Simulation summary

- monoclinic HfZrTiN₃ [C2/c, no. 15]: optB86b-vdW density of states within about 0.4 eV of the Fermi level 0.381 states/eV per atom
- W4S5Se3 [Cm], Cm order with 25% unlike pairs: DFT (LDA) (remark: doubtful: it includes the strain energy of another functional's geometry) energy relative to the Cm order with 35% unlike pairs -0.988 meV/atom
- H2TaNbO6 [R3]: DFT-PBE computed smallest direct gap 2.954 eV
- tetragonal Fe₃Pt₂ [P4/mmm, no. 123], AFM, alternating (110) planes: DFT-PBEsol computed band gap 0.00 eV
- rhombohedral TlBi [R-3m, no. 166]: DFT (LDA) (remark: doubtful: it includes the strain energy of another functional's geometry) energy relative to the CsCl type structure -38.07 meV/atom
- hexagonal CuSn [P6₃/mmc, no. 194], same cell size and shape as AuSn: DFT (LDA) density of states within about 0.2 eV of the Fermi level 0.413 states/eV per atom, mean Fermi velocity 10.13 10⁵ m/s
- monoclinic Hf₃W₃C₅ [Cm, no. 8], +1.5% biaxial strain parallel to (001): DFT-r2SCAN density of states within about 0.4 eV of the Fermi level 0.355 states/eV per atom, energy relative to the unstrained cell 7.960 meV/atom, mean in-plane stress, positive in tension 6.923 GPa
- Ge-IV: DFT-PBEsol bulk modulus 66 GPa [observed: Ge (Fd-3m): bulk modulus 77.2 GPa (isothermal)]
- orthorhombic ScNbO₄ [Cmmm, no. 65], +6.75% shear, axes [001] and [100]: DFT-PBEsol hole mass (harmonic mean over directions) 2.238 m_e, energy relative to the unstrained cell 20.22 meV/atom, shear stress 8.023 GPa
- MgZn2O3 [P63mc]: DFT-PBE (remark: doubtful: the differences between the cells may be largely numerical noise or rounding) mean electron mass 0.22 electron masses
- vacancy-ordered double perovskite Rb₂TeCl₆, -1.2% biaxial strain parallel to (001): DFT-PBE density 2.936 g/cm³, mean distance to the nearest neighbour 2.812 Å, shortest distance from Te to its first shell of neighbours 2.561 Å, longest distance from Te to its first shell of neighbours 2.568 Å, strain normal to the (001) plane 1.092 % [observed: unstrained Rb2TeCl6 (Fm-3m): density 3.16 g/cm³]
- Mn3Co20B6 [Fm-3m]: DFT-PBE energy of formation -0.17 eV per atom
- cubic ZrC: DFT-PBE density of states within about 0.2 eV of the Fermi level 0.153 states/eV per atom, mean Fermi velocity 5.657 10⁵ m/s
- hexagonal Mg₂ZnO₃ [P-6m2, no. 187]: optB86b-vdW+U (remark: doubtful: it includes the strain energy of another functional's geometry) energy relative to the P-3m1 order -4.545 meV/atom
- orthorhombic PbSrSn₂O₆ [Pmm2, no. 25]: DFT-PBE density 7.395 g/cm³, mean distance to the nearest neighbour 2.173 Å, lattice constant a 4.120 Å, lattice constant b 8.256 Å, lattice constant c 4.147 Å, mean distance from the Sn site to its 6 nearest neighbours 2.072 Å
- monoclinic W₂Nb₂Se₇Te [Pm, no. 6], (001) plane strained biaxially by +3%, remaining dimensions unchanged: DFT-PBE density of states within about 0.4 eV of the Fermi level 0.455 states/eV per atom
- Sn₄S₅Te₂Se, 2D slab: DFT-PBEsol density of states within about 0.2 eV of the Fermi level 0.171 states/eV per atom
- rhombohedral PbSnP₂ [R3m, no. 160], +4.5% biaxial strain parallel to (0001): PBE+D3(BJ) (remark: without LO-TO splitting) top optical phonon 350 cm⁻¹
- hexagonal Y₂O₃ [P-3m1, no. 164], same cell size and shape as Gd₂O₃: DFT-PBEsol mean distance to the nearest neighbour 2.295 Å, mean distance from the Y site to its 7 nearest neighbours 2.393 Å
- cubic Hg₃Bi₂ [Pn-3m, no. 224]: DFT-PBE volume 36.0 Å³ per atom
- orthorhombic Pb₂ZrTiO₆ [Amm2, no. 38]: SevenNet-0 (machine-learned potential) lowest optical phonon at the zone centre (negative if imaginary) 42.77 cm⁻¹
- Nb3Si [Pm-3n], on the lattice of Mo3Si: DFT-r2SCAN bulk modulus 310 GPa
- tetragonal Cs₃TaNb₂O₉ [P4mm, no. 99]: DFT-PBEsol mean electron mass 0.47 electron masses
- monoclinic Ru₂CoNiSi₈ [C2/m, no. 12], +2% biaxial strain parallel to (001): DFT-PBE density of states within about 0.4 eV of the Fermi level 0.242 states/eV per atom, energy relative to the unstrained cell 8.324 meV/atom, mean in-plane stress, positive in tension 4.881 GPa
- tetragonal PbZnTe₂ [I4/mcm, no. 140], 2 GPa: DFT-PBEsol lattice constant a 7.757 Å, lattice constant c 6.920 Å, density 8.420 g/cm³, mean distance to the nearest neighbour 2.825 Å, shortest distance from Zn to its first shell of neighbours 2.659 Å, longest distance from Zn to its first shell of neighbours 2.659 Å
- tetragonal AlAsO₄ [I-4, no. 82], -0.8% biaxial strain parallel to (001): DFT-PBE mean electron mass 0.64 electron masses
- monoclinic LiAgCO₃ [Pm, no. 6]: DFT-PBE mean electron mass 0.73 electron masses
- tetragonal Sr₂NbTiO₆ [P4/mmm, no. 123], (001) plane strained biaxially by +4.5%, remaining dimensions unchanged: DFT-PBE density of states within about 0.2 eV of the Fermi level 0.235 states/eV per atom
- monoclinic CuFeOS [Pm, no. 6]: DFT-PBEsol computed band gap 0.00 eV
- tetragonal Hf₄Sn₂SiGeO₁₆ [P-4m2, no. 115], ε_[110] = -1.6%, uniaxial: DFT-r2SCAN computed band gap 3.85 eV
- cubic perovskite CaRuO₃: CHGNet 0.3.0 (machine-learned potential) volume 12.2 Å³ per atom [observed: CaRuO3 (Pnma): volume 11.29 Å³/atom (diffraction)]
- monoclinic HfTaNb₅N₇ [Cm, no. 8]: MACE-MPA-0 (machine-learned potential) bulk modulus 298 GPa